Calculated properties

| crystal | space group | case | functional | remark | result | experiment |
|---|---|---|---|---|---|---|
| 1T-tin(IV) sulfide | - | two-dimensional structure, number of layers: 1 | r²SCAN | - | computed E_gap 2.0 eV | SnS2 (P-3m1): band gap = 2.27 eV (monolayer) |
| Ta3Ge5Si | C2 | Nb substituting for Ta (next to 7 Ge and 3 Si), 1 in 9 | r²SCAN | - | lattice parameter a 4.942 Å; b 8.559 Å; lattice constant c 6.715 Å; average distance from the impurity site to the 10 nearest atoms 2.776 Å; relative variation of the volume per atom 0.028 % | - |
| Sr₅Si₃ | I4/mcm | - | LAK | - | DOS within ~0.4 eV of EF 0.384 states/eV per atom | - |
| TiGeSi₂O₈ | Immm | - | WC | - | computed largest eigenvalue gap in the neighborhood of the Fermi level 1.475 eV; computed HOMO-LUMO gap 1.475 eV | - |
| HfSnS2Se2 | P2/m | sheet, 1 layer | rVV10 | - | computed E_gap 0.0 eV | - |
| alpha-tin(II) selenide | Pnma | two-dimensional structure, 2 layers thick | WC | - | EA 3.6 eV | SnSe (orthorhombic (GeS-type, Pnma)): electron affinity = 4.03 eV ((100) face, photoemission plus optical absorption) |
| (11-20)-oriented Zn₂STe surface | R3m | thickness t = 6.1 Å | HSE06@PBE | - | computed minimum direct band gap 2.750 eV | - |
| 1T-SnSe2 | P-3m1 | sheet, 1 layer | PBE+D3 | - | cleavage energy Ecl 0.3 J m-2 | - |
| MgZnSn2O6 | R3 | neutral Sn-on-Mg antisite, 40-atom cell, from the pure elements | GGA-PBEsol | - | defect formation enthalpy ΔHf 4.8 eV | - |
| CdSiS₃ | P3m1 | two-dimensional structure, number of layers: 1 | r2SCAN+D3(BJ) | doubtful: it includes the strain energy of another functional's geometry | cleavage energy Ecl 0.4 J m-2 | - |
| InSc₂Y₂N₅ | C2/m | - | PET-OMat-S+D3(BJ) (machine-learned potential) | - | formation energy from the elements -1.6 eV atom⁻¹ | - |
| ZnPd₃ | P6₃/mmc | - | GGA-PBE | - | DOS within ~0.2 eV of EF 1.067 states/eV per atom | - |
| (11-20)-oriented cadmium metaarsenate surface | P-31m | thickness t = 7.3 Å | SevenNet-l3i5+D3(BJ) (machine-learned potential) | - | surface energy σ 1.3 J m-2 | - |
| Al₃Sc₅N₈ | Cmm2 | neutral Al monovacancy (V(Al)) (site 1 of 2), 32-atom supercell, referenced to the pure elements | GGA-PBEsol | - | defect formation enthalpy ΔHf 8.0 eV | - |
| Bi₄SeS₃Cl₄ | Pm | - | DFT-LDA | doubtful: it includes the strain energy of another functional's geometry | formation energy from the elements -0.8 eV atom⁻¹ | - |
| hcp aluminium | P6₃/mmc | - | GGA-PBE | - | average volume per atom 17 A^3/atom | Al (Fm-3m): volume = 16.60 Å³/atom (diffraction) |